* Zn₅SSe₄ (space group R3m): GGA-PBEsol average volume per atom 21.8 Å3/atom
* P2TaNbO8 (space group Pm): GGA-PBE average volume per atom 14.2 Å3/atom
* yttrium orthoaluminate (YAlO₃) (space group Cm): r²SCAN average volume per atom 12.3 Å3/atom [experiment: YAlO3 (P63/mmc): volume = 12.34 Å³/atom (diffraction)]
* Mg₃Y₂As₄ (space group P-43m), -0.75% biaxial strain in the (001) plane: MACE-MPA-0 (machine-learned potential) average volume per atom 29.3 Å3/atom
* cubic sodium selenoantimonate, +2% biaxial strain in the (001) plane: GGA-PBEsol average volume per atom 26.0 Å3/atom [experiment: unstrained Na3SbSe4 (I-43m): volume = 26.38 Å³/atom (diffraction)]
* SnSiO₄ (space group P2₁): GGA-PBE average volume per atom 16.6 Å3/atom
* hexagonal sodium antimonide (space group P6₃/mmc): LAK average volume per atom 29.2 Å3/atom [experiment: volume = 29.48 Å³/atom (diffraction)]
* MgZnO2 (space group P3m1), P3m1 order with 50% unlike pairs: MACE-MPA-0 (machine-learned potential) average volume per atom 12.3 Å3/atom